First-principles data

Zn2HgS2Se [P3m1]
functional: LDA
formation energy: -0.6 eV per atom

scandium aluminum oxide (ScAl3O6) [R3], -0.5% biaxial strain in the (0001) plane
functional: LDA
mean electron effective mass: 2.35 electron masses

LaScO3 [C2/m]
functional: r2SCAN
volume: 16 Å³ per atom
observed: LaScO3 (Pnma): volume 13.31 Å³/atom (diffraction)

Al4P3Sb [Cm], +2.4% shear strain between [010] and [001]
functional: WC
hole mass (harmonic mean over directions): 0.275 m_e
energy relative to the unstrained cell: 1.782 meV/atom
shear stress: 1.046 GPa

rock-salt AlAs
functional: PET-MAD-S 1.6 (machine-learned potential)
shear modulus (Hill average): 50.37 GPa
Young's modulus (Hill average): 126.7 GPa
elastic constant C11: 172.8 GPa
elastic constant C12: 44.08 GPa
elastic constant C44: 42.72 GPa
observed: AlAs (F-43m): shear modulus 42.4 GPa, Young's modulus 116 GPa

barium yttrium indium selenide (Ba2YInSe5) [Cmc21], -0.5% biaxial strain in the (001) plane
functional: GLLB-SC
calculated band gap: 2.4 eV
observed: unstrained Ba2YInSe5 (Cmc21): band gap 2.31 eV (powder, diffuse reflectance)

lithium lanthanum lead phosphide (LiLaPbP2) [Pmmm]
functional: PBE
volume: 23 Å³ per atom

Hg5Se4Te [Imm2]
functional: r2SCAN+D3(BJ)
remark: doubtful: it includes the strain energy of another functional's geometry
formation energy: -0.2 eV per atom

lead bismuth selenide (PbBi2Se4), 2D slab, +3% uniaxial strain in its plane, at right angles to a shortest lattice vector
functional: r2SCAN
electron affinity: 5.2 eV

Ba2SiMnS6 [P-3m1]
functional: AM05
calculated band gap: 0.0 eV

Cu6SnGe [Pmm2], +1.6% uniaxial strain along [010], other dimensions held
functional: PBE
density of states within about 0.2 eV of the Fermi level: 0.268 states/eV per atom
energy relative to the unstrained cell: 1.370 meV/atom
uniaxial stress, positive in tension: 2.098 GPa

AlB2-type NbB2 [P6/mmm]
functional: PET-OMat-S (machine-learned potential)
elastic constant C44: 214.6 GPa
Poisson's ratio (Hill average): 0.193
longitudinal speed of sound in a polycrystal: 8.871 km/s
transverse speed of sound in a polycrystal: 5.471 km/s
elastic Debye temperature: 853.0 K
observed: Debye temperature 846 K (polycrystal, calorimetric, low-temperature specific heat)

zirconium niobium carbide (ZrNbC2) [R-3m]
functional: PET-OMAD-S (machine-learned potential)
lowest optical phonon at the zone centre (negative if imaginary): 169.3 cm⁻¹

SnSi3 [P-4m2]
functional: r2SCAN
elastic constant C33: 132.6 GPa
elastic constant C44: 62.78 GPa

molybdenum tungsten oxide (MoWO6) [P4mm], +0.75% biaxial strain in the (001) plane
functional: PBEsol
remark: doubtful: the gap is so narrow that the bands may be crossed or inverted
calculated band gap: 0.1 eV

In2AlSbAs2 [I-4m2]
functional: PET-MAD-S 1.6 (machine-learned potential)
bulk modulus: 56 GPa

hafnium zirconium sulfide (HfZrS4) [P-3m1], +1.6% biaxial strain in the (0001) plane, other dimensions held
functional: PBE+D3(BJ)
mean distance to the nearest neighbour: 2.561 Å
shortest distance from Hf to its first shell of neighbours: 2.557 Å
longest distance from Hf to its first shell of neighbours: 2.557 Å

cubic CaSnO3
functional: revTPSS
mean electron effective mass: 0.21 electron masses

hafnium tantalum zirconium silicide (HfTa2ZrSi4) [Pmm2], +2% biaxial strain in the (001) plane
functional: rev-vdW-DF2
volume: 17 Å³ per atom

BiFeO3 [R3m]
functional: PBE
density of states within about 0.2 eV of the Fermi level: 0.577 states/eV per atom
spin polarisation near the Fermi level: -59.38 %
largest spin moment on one atom: 2.704 μB
observed: BiFeO3 (R3c): ordered moment 3.8 μB (for Fe, approximate)

Hf-Zr-Ni compound HfZr2Ni3 [Amm2]
functional: PBE
lattice constant a: 12.21 Å
lattice constant b: 3.281 Å
lattice constant c: 9.947 Å
density: 8.951 g/cm³
mean distance to the nearest neighbour: 2.648 Å
shortest distance from Zr to its first shell of neighbours: 2.666 Å

Ti2SnSiO8 [Pmmm]
functional: PBEsol
remark: without LO-TO splitting
highest zone-center phonon frequency: 857 cm⁻¹

tantalum titanium nitride (TaTiN2) [Amm2]
functional: PBEsol
density of states within about 0.4 eV of the Fermi level: 0.527 states/eV per atom
largest spin moment on one atom: 0.159 μB

cubic La2O3 [Ia-3]
functional: r2SCAN
mean electron effective mass: 0.68 electron masses

InBSb2 [R3m], at 3 GPa
functional: PBEsol
volume: 24 Å³ per atom

Hf-Sc-W-Mo compound HfScW2Mo2 [Imm2]
functional: PET-MAD-S 1.6 (machine-learned potential)
shear modulus (Hill average): 81.54 GPa
Young's modulus (Hill average): 209.9 GPa

hexagonal VSi2, -2.4% uniaxial strain along [11-20], other dimensions held
functional: r2SCAN
density of states within about 0.2 eV of the Fermi level: 0.546 states/eV per atom
uniaxial stress, positive in tension: -10.59 GPa

rock-salt YSe
functional: PBEsol
lattice constant a: 5.691 Å
density: 6.049 g/cm³
mean distance to the nearest neighbour: 2.846 Å
observed: a = 5.701 Å (powder X-ray diffraction)

BePbS2 [P4/mmm]
functional: PBE
density of states within about 0.2 eV of the Fermi level: 0.186 states/eV per atom
mean Fermi velocity: 6.842 10⁵ m/s

GeSi2N4 [Pm], -2.4% biaxial strain in the (100) plane
functional: PET-OMAD-S (machine-learned potential)
volume: 11 Å³ per atom

Hg4SeTe3 [I-42m]
functional: PET-MAD-S 1.6 (machine-learned potential)
elastic constant C44: 19.55 GPa
Poisson's ratio (Hill average): 0.365
longitudinal speed of sound in a polycrystal: 2.692 km/s
transverse speed of sound in a polycrystal: 1.240 km/s
elastic Debye temperature: 128.3 K

L12 TaCo3 [Pm-3m], +1.5% biaxial strain in the (110) plane
functional: BLYP
volume: 13 Å³ per atom
observed: unstrained TaCo3 (Pm-3m): volume 12.36 Å³/atom (diffraction)